{"compound": "anti-CdI2-type Ag2F", "method": "GGA-PBEsol", "V/N [Å^3/atom]": 14.3, "measured": "volume 14.56 Å³/atom (diffraction)"}